DFT results

[HSE06 hybrid DFT] Na2SnCl6 (P-31m): formation enthalpy = -1.40 eV/atom
[r2SCAN meta-GGA] Ta2MoCu6Al3 (Cmmm, No. 65): DOS within ~0.4 eV of EF = 0.390 states/eV per atom, highest zone-center phonon frequency of the computed cell = 362.6 cm^-1, formation energy referenced to the P4/mmm phases of TaCu2Al and MoCu2Al = -21.20 meV/atom
[DFT (PBEsol)] VW2TiSi8 (P4/mmm, No. 123): lowest Γ-point phonon frequency excluding acoustic modes (imaginary reported as negative) = 89.12 cm^-1, phonon-induced electrical resistivity parallel to the basal plane at 300 K = 14.86 micro-ohm cm, e-ph resistivity at 300 K (I ∥ c) = 39.07 micro-ohm cm, dimensionless electron–phonon coupling λel-ph = 0.246, electron mean free path (EMFP) at 300 K = 10.79 nm
[r2SCAN+rVV10] eta-Mn3N2, ε_[001] = -1.6%, uniaxial: V/N = 10.3 A^3/atom
[HSE06 hybrid DFT] Ca2Al3 (Fdd2, No. 43): calculated band-gap energy = 0.00 eV
[HSEsol] NbPd2 (I4/mmm, No. 139): calculated band-gap energy = 0.00 eV
[optB86b-vdW] Sc4Zr2In2ON (I4/mmm, No. 139): formation enthalpy = -1.33 eV/atom
[HSE06 hybrid DFT] HfZrN2 (P63/mmc, No. 194): calculated band-gap energy = 0.00 eV
[r2SCAN meta-GGA] Cu3PSe4 (I-42m, No. 121): formation enthalpy = -0.20 eV/atom
[RS-DDH+SOC] Mg5SSeTe3 (R3m, No. 160), ε_[0001] = +1.6%, uniaxial: calculated band-gap energy = 2.60 eV
[PET-OMat-S (machine-learned potential)] Mg3BN3 (P63/mmc, No. 194), (0001) plane strained biaxially by -2%: V/N = 12.3 A^3/atom [experiment: unstrained Mg3BN3 (P63/mmc): volume 12.46 Å³/atom (diffraction)]
[EAM (force field)] Zr4CuPd3Al4 (P2/m, No. 10): speed of sound (shear waves, polycrystal) = 2.329 km s⁻¹, Debye temperature from elastic wave velocities = 299.9 K